When Na2Ta4O11 (R-3c) (r2SCAN-optimized structure) is calculated with LC-ωPBE, the theoretical smallest direct band-gap energy Eg,dir is 10.68 eV. In the lab, Na2Ta4O11 (R-3c) shows a smallest direct gap of 4.5 eV (powder, UV-vis diffuse reflectance).
When antifluorite K2Se (Fm-3m) (on the r2SCAN+rVV10 structure) is calculated with G0W0@HSE06, the theoretical smallest direct band-gap energy Eg,dir is 4.44 eV.
When monoclinic Sm2O3 is calculated with r2SCANh (remark: 4f levels left out), the theoretical smallest direct band-gap energy Eg,dir is 5.23 eV. When Sm2O3 (B-form, C2/m) is measured, the optical gap is 5.04 eV (film, 298 K, UV absorption edge).
We ran RPBE on Na2ZnSn2S6 (Fdd2) and found that its theoretical smallest direct band-gap energy Eg,dir is 1.72 eV. As measured, it has a band gap of 2.71 eV (orthorhombic).
We ran revTPSS on rock-salt PbSe (Fm-3m) and found that its theoretical smallest direct band-gap energy Eg,dir is 0.37 eV. Experiment gives it a smallest direct gap of 0.29 eV (rocksalt, 300 K).
When Li2ZrF6 (P-31m) is calculated with B3LYP, the theoretical smallest direct band-gap energy Eg,dir is 9.29 eV.
When rock-salt YN (Fm-3m) (r2SCAN-optimized structure) is calculated with GLLB-SC, the theoretical smallest direct band-gap energy Eg,dir is 1.95 eV. Measurements on YN (Fm-3m) find a smallest direct gap of 1.45 eV (powder, optical absorption edge).
We ran vdW-DF2 on orthorhombic CaBr2 and found that its theoretical smallest direct band-gap energy Eg,dir is 4.31 eV.